Task: estimate the DFT-HSE06 result for cubic perovskite CsCaBr3 in Pm-3m.
Answer: calculated bandgap energy 5.7 eV

Task: estimate the DFT-r2SCAN result for tetragonal Fe2B.
Answer: mean atomic volume 9 Å3/atom
Experiment gives it a volume of 9.24 Å³/atom (diffraction).

Task: estimate the AMSET (on r²SCAN's bands) result for SrSm2Al2O7 in I4/mmm.
Answer: electron drift mobility in the PV cell 43.1 cm2/V·s and hole mobility (μh) of the cell's absorber 13.3 cm2/V·s

Task: estimate the DFT-HSE06 result for ErCrTeO6 in #163 (remark: 4f moments left out).
Answer: largest local moment 2.44 μ_B, saturation magnetization 0.00 T and E(lowest non-FM order) − E(FM) -4 meV per magnetic atom

Q: What does r²SCAN+rVV10 give for the (001) face of C13H7NF4 in #2?
A: The specific surface energy is 0.1 J/m^2.

Q: What does DFT-r2SCAN give for Bi5Ru2O12 in C2/m?
A: The mass per unit volume is 8.73 g/cm3, the energy above the lowest-energy combination of other phases is 22 meV/atom and the crystal binding energy relative to isolated atoms is 4.29 eV per atom.

Q: What does DFT-HSE06 give for AgCuIn2S4 in I-42m?
A: The calculated bandgap energy is 1.1 eV.

Task: estimate the DFT-r2SCAN result for Hf2Co12P7 in P-6.
Answer: total magnetic moment per atom 0.3 μB per atom

Task: estimate the DFT-r2SCAN result for Ca2NiSi in #38 (remark: the magnetic order is undecided).
Answer: largest local moment 0.15 μ_B, saturation magnetization 0.00 T, absolute spin polarisation at the Fermi level 0.00 % and E(lowest non-FM order) − E(FM) -1 meV per magnetic atom

Task: estimate the DFT-r2SCAN result for Cr2Th3N6 in I4/mmm.
Answer: mean atomic volume 13 Å3/atom

Q: What does DFT-r2SCAN give for Fe2Ni in #63?
A: The total magnetic moment per atom is 2.2 μB per atom.

Task: estimate the DFT-r2SCAN result for Al2Se2S in #44.
Answer: mean atomic volume 24 Å3/atom

Q: What does DFT-r2SCAN give for Ca2MgPd2 in #71?
A: The E_form is -0.7 eV per atom.

Q: What does DFT-r2SCAN give for Hg2Mo2O7 in #2?
A: The mean atomic volume is 15 Å3/atom.

Task: estimate the DFT-r2SCAN result for TbAuGe in #186.
Answer: mean atomic volume 21 Å3/atom

Task: estimate the DFT-HSE06 result for BaGe2O5 in #64.
Answer: calculated bandgap energy 3.9 eV

Task: estimate the DFT-r2SCAN result for the (100) face of double perovskite Sr2AlNbO6.
Answer: specific surface energy 1.4 J/m^2

Task: estimate the DFT-r2SCAN result for the (001) face of Hf3Mn2Ga6 in #59.
Answer: specific surface energy 1.6 J/m^2

Q: What does DFT-r2SCAN give for Nb6Sn5 in #71?
A: The mean atomic volume is 20 Å3/atom.

Q: What does r²SCAN+rVV10 give for Cd8Te7S in #216?
A: The bulk modulus B0 is 44 GPa.

Task: estimate the DFT-r2SCAN result for CsCl-type MgPd in Pm-3m.
Answer: E_form -0.7 eV per atom

Q: What does DFT-r2SCAN give for the (31-2) face of Fe3Ir8 in #12?
A: The specific surface energy is 2.3 J/m^2.

Task: estimate the DFT-r2SCAN result for Ba5Y2Al2ZrO13 in #194.
Answer: total magnetic moment per atom 0.0 μB per atom

Task: estimate the DFT-r2SCAN result for CuInMo2O8 in #15.
Answer: total magnetic moment per atom 0.0 μB per atom

Q: What does the RPA on formation and cohesion (on r²SCAN's orbitals) give for spinel ZnIn2O4 (remark: from fcc In)?
A: The random-phase-approximation (RPA) formation energy is -1.81 eV per atom.

Q: What does DFT-HSE06 give for Li2S2O7 in #62?
A: The calculated minimum vertical gap between the valence and conduction bands is 7.86 eV.

Task: estimate the DFT-r2SCAN result for BiSc6Se4 in #63.
Answer: mean atomic volume 22 Å3/atom

Q: What does DFT-r2SCAN give for ZrNi3Ga2 in #194?
A: The E_form is -0.5 eV per atom.

Q: What does PBEsol+DMFT at 600 K with a fixed double counting give for V5Ge4 in Pnma (double counting: fixed, bands: pbesol, kelvin: 600)?
A: The magnetic-ion PDOS normalized to the total DOS at the poorer DMFT gap edge (0 when the gap is absent or determined by a wide band) is 0.00 %.

Task: estimate the DFT-r2SCAN result for calcite-type VBO3 in R-3c.
Answer: E_form -2.6 eV per atom

Q: What does G0W0 with spin-orbit coupling give for Ge2SeS in #11?
A: The calculated bandgap energy is 1.7 eV.
Measurements on Ge2SeS (alloy, Pnma) find a band gap of 1.38 eV (polarised absorption and photoreflectance).

Q: What does a photovoltaic cell's simulation (drift-diffusion, with HSE06's gap and AMSET on r²SCAN's bands) give for MgHg2Cd2Te5 in I-4m2?
A: The PV cell efficiency (lamp illumination) is 1.25 %, the FF (lamp illumination) is 35 %, the short-circuit responsivity under the lamp spectrum is 441 mA/W and the open-circuit voltage (VOC) under the lamp is 0.08 V.